compound & space group & case & functional & average volume per atom [Å³ per atom] & experimental value \\
\hline
Ru2Ir2Co & R3m & - & GGA-PBEsol & 13.1 & - \\
BaPO$_3$ & I4/mmm & - & PET-OMat-S (machine-learned potential) & 14.1 & - \\
SiO$_2$ & Fddd & -0.5% (001) biaxial strain & GGA-PBEsol & 13.8 & unstrained SiO2 (P3221): volume = 12.56 Å³/atom (diffraction) \\
Pt & Fm-3m & - & AM05 & 14.9 & volume = 15.08 Å³/atom (diffraction) \\
Ga$_3$P$_2$As & P3m1 & - & GGA-PBEsol & 20.9 & - \\
Si$_3$P$_4$ & P6$_3$/m & pressure: 1.5 GPa & PBE+D3(BJ) & 21.0 & - \\
wurtzite Si$_{0.5}$Ge$_{0.5}$ & P6$_3$mc & - & GGA-PBEsol & 21.2 & - \\
WIrO$_4$ & P$\bar{4}$2$_1$m & - & GGA-PBEsol & 11.0 & - \\